cubic vanadium(II) oxide ((110) plane strained biaxially by +3%, remaining dimensions unchanged) was studied in PBEsol, where its calculated band gap equals 0.00 eV.
ordered MoS₁.₂₅Se₀.₂₅Te₀.₅ (space group Cm) (+1.5% equibiaxial strain in (100)) was studied in PBE0@PBE, where its calculated band gap equals 1.52 eV.
Within LDA, zinc-blende cadmium monosulfide (space group F4̄3m) is found to have a calculated band gap of 0.86 eV. Experimentally, CdS (F-43m) has a band gap of 2.42 eV (sphalerite, 298 K).
Within GW (G0W0 from PBE), WS2 (space group P63/mmc) is found to have a calculated band gap of 1.37 eV. As measured, it has a band gap of 1.35 eV (indirect).
CoGe₄Ni (space group R3̄m) was studied in LDA, where its calculated band gap equals 0.00 eV.
Al₂O₆PbZr (space group P4/mmm) was studied in mBJ, where its calculated band gap equals 2.31 eV.
Within HSE06@PBE, Cd2SSe (space group Pm) (-0.5% uniaxial strain along [100]) is found to have a calculated band gap of 1.63 eV.
Within GW (G0W0 from LDA), SrTiO3 (space group P4mm) (at 20 GPa) is found to have a calculated band gap of 3.63 eV. Experimentally, SrTiO3 (perovskite) at ambient pressure has a band gap of 3.2 eV (indirect, approximate).
ordered Hf₀.₂₅Zr₀.₅Ti₀.₂₅O₂ (space group P2) was studied in GW (G0W0 from PBE), where its calculated band gap equals 4.72 eV.
Ag₂AlAu (space group P3m1) (external pressure of 2.5 GPa) was studied in LAK, where its calculated band gap equals 0.00 eV.
Within LDA, Al₂LaLuO₆ (space group Imm2) is found to have a calculated band gap of 4.40 eV.
LiPSe2 (space group Cc) was studied in PBE, where its calculated band gap equals 0.87 eV.
Within PBE+D3(BJ), ordered MoS₀.₂₅Se₁.₇₅ (space group Cm) (+2.4% equibiaxial strain in (100)) is found to have a calculated band gap of 0.58 eV.
PtTi (space group Pm3̄m) (keeping the CoTi lattice) was studied in rSCAN, where its calculated band gap equals 0.00 eV.
Al2AsP (space group P3m1) was studied in rSCAN, where its calculated band gap equals 1.58 eV.
ordered Mg₀.₂₅Zn₀.₇₅O (space group Cm) (ε = +3% along [001], all other strain components zero) was studied in GLLB-SC, where its calculated band gap equals 3.02 eV. Measurements on Mg0.25Zn0.75O (alloy, wurtzite, P63mc) find a band gap of 3.8 eV (film, 300 K, optical absorption).
Mo2SeTe3 (space group P3m1) was studied in HSE06, where its calculated band gap equals 1.06 eV.
Within rev-vdW-DF2, a two-dimensional (2D) nanosheet of ordered Cd₀.₅Zn₀.₅Cl₂ is found to have a calculated band gap of 3.97 eV.
Within PBE, ruthenium monosilicide (space group P2₁3) (keeping the CoSi lattice) is found to have a calculated band gap of 0.21 eV.
Within HSE06@PBE, ordered Cd₀.₇₅Hg₀.₂₅S (space group P3m1) is found to have a calculated band gap of 1.46 eV.
NbO₅Ta (space group Pmc2₁) (+1.5% equibiaxial strain in (010)) was studied in LAK, where its calculated band gap equals 3.20 eV.
Within HSE06, a two-dimensional (2D) nanosheet of FeH₂O₂ (biaxially strained in plane by +0.5%) is found to have a calculated band gap of 1.48 eV.
ordered AlP₀.₂₅Sb₀.₂₅As₀.₅ (space group I4̄) was studied in PBEsol, where its calculated band gap equals 0.96 eV.
Within SCAN, Al₂AsBN₄ (space group Cm) (external pressure of 2 GPa) is found to have a calculated band gap of 0.91 eV.
ordered Hg₀.₅Cd₀.₅S₀.₅Te₀.₅ (space group R3m) (external pressure of 0.5 GPa) was studied in PBEsol, where its calculated band gap equals 0.00 eV.
AlCHfNb (space group P3̄m1) was studied in RPBE, where its calculated band gap equals 0.00 eV.
Within r²SCAN, a two-dimensional (2D) nanosheet of aluminium trichloride (biaxially strained in plane by -1%) is found to have a calculated band gap of 6.37 eV.
Within WC, ordered In₀.₅Ga₀.₅AlO₃ (space group R3) is found to have a calculated band gap of 2.80 eV.
Within r²SCAN, Al2AsN (space group P4/mmm) (-4.5% uniaxial strain along [100]) is found to have a calculated band gap of 0.00 eV.
ordered Ge₀.₅Si₀.₅O₂ (space group P2₁2₁2) ((100) plane strained biaxially by +2.4%, remaining dimensions unchanged) was studied in HSE06@PBE, where its calculated band gap equals 4.34 eV.
Within LDA, CrRu4NbN6 (space group P-3m1) is found to have a calculated band gap of 0.00 eV.
Within PBE0, ordered YSc₀.₅In₀.₅N₂ (space group I4/mmm) (-2% equibiaxial strain in (110)) is found to have a calculated band gap of 2.26 eV.